Ta5VW4 [P4/mmm] by r²SCAN => volume 16.7 Å³/atom
CrMnB4 [Immm, orthorhombic] by r²SCAN => volume 7.9 Å³/atom
Ag3PuF8 [C2/m] by r²SCAN+U => volume 14.4 Å³/atom
Ca4AgAu2 [Cm, monoclinic] by r²SCAN => volume 28.7 Å³/atom
Hf2CuGa3 [Cm, monoclinic] by r²SCAN => volume 16.4 Å³/atom
Pb4Zr3TiO12 (PZT 75/25) [Pm, monoclinic] by r²SCAN => volume 14.2 Å³/atom
V6MoGe2 [C2/m, monoclinic] by r²SCAN => volume 13.7 Å³/atom
LiAsO3 (lithium metaarsenate) [C2/c, monoclinic] by r²SCAN => volume 11.6 Å³/atom; vs experiment: volume = 11.80 Å³/atom (diffraction)
C18H12CuIN6S2 [P-1] by r²SCAN+rVV10 => volume 12.2 Å³/atom
V2SeS3 [Pm] by r²SCAN+rVV10 => volume 18.3 Å³/atom
C7H5CuN4S [P21/c] by r²SCAN+rVV10 => volume 10.9 Å³/atom
K2W(O2)4 [R-3c, rhombohedral] by r²SCAN => volume 14.9 Å³/atom; vs experiment: volume = 14.92 Å³/atom (diffraction)
Hf2AuZn16 [R3m] by r²SCAN => volume 14.7 Å³/atom
Mg4ZnIn7 [P-3m1, trigonal] by r²SCAN => volume 23.2 Å³/atom
K3Cu2Br7 [I4/mmm, tetragonal] by r²SCAN+U+rVV10 => volume 27.9 Å³/atom
RbNp(SO4)2 [P21/c, monoclinic] by r²SCAN+U => volume 14.5 Å³/atom; vs experiment: volume = 14.26 Å³/atom (296 K, diffraction)